Calculated properties

cubic monocalcium silicate perovskite (space group Pm-3m) / rigid-ion Morse (force field) / atomic volume 9.7 A^3/atom [expt.: CaSiO3 (P-1): volume 12.56 Å³/atom (diffraction)]
Y4Ga2N (space group I4/mmm), (001) face, 7.4 Å film / PET-OMat-S (machine-learned potential) / surface formation energy 0.56 J/m^2
cadmium(II) telluride (space group P4_2/mnm), (101) face, 11.9 Å film / r2SCAN / surface formation energy 0.26 J/m^2
Ti7Cr6 (space group R-3m), (10-11) face, 8.2 Å film / LDA / D(E) averaged from about 0.2 eV below to about 0.2 eV above EF 1.308 states/eV per atom
Pt3In8Ga (space group Pm-3m), Ni at the Pt position, 1 in 6 / MACE-MPA-0 (machine-learned potential) / substitutional energy 1.16 eV
W3SnS4Se4 (space group Pm) / OFR2 / D(E) averaged from about 0.4 eV below to about 0.4 eV above EF 0.222 states/eV per atom
RbO4Br (space group Pnma), (100) surface, 14.1 Å film / r2SCAN / electron affinity (EA) 3.05 eV
Hf5TiNbN7 (space group R3m), Sn at the Hf position (site 4 of 5), 20% Sn / PBEsol / D(E) averaged from about 0.4 eV below to about 0.4 eV above EF 0.274 states/eV per atom
ZnTe (space group F-43m), Sn substituting for Zn, 1 in 16 / OFR2 / calculated widest DOS gap near the Fermi level EF 0.634 eV / calculated energy gap between occupied and unoccupied states 0.634 eV [expt.: undoped ZnTe (cubic, F-43m): band gap 2.26 eV (300 K)]
SrNiS2O (space group Cmcm) / TASK / D(E) averaged from about 0.4 eV below to about 0.4 eV above EF 0.437 states/eV per atom
In2PSb (space group P1) / r2SCAN50 / calculated widest DOS gap near the Fermi level EF 2.792 eV / calculated energy gap between occupied and unoccupied states 2.792 eV
La4SnPbO10 (space group P2/m) / HISS / calculated band-gap energy 3.71 eV
Ag2PO4 (space group Fddd), (001) surface, 8.9 Å film / HSEsol (remark: doubtful: it includes the strain energy of another functional's geometry) / surface formation energy 0.76 J/m^2
MgHg2Se3 (space group Imm2) / r2SCAN+D3(BJ) / atomic volume 27.9 A^3/atom
Sr2CaPt7Si2 (space group C2/m) / LDA / D(E) averaged from about 0.4 eV below to about 0.4 eV above EF 0.351 states/eV per atom
Ga4N3P (space group R3m), neutral Ga vacancy (site 2 of 4), 32-atom cell / OFR2 / D(E) averaged from about 0.4 eV below to about 0.4 eV above EF 0.204 states/eV per atom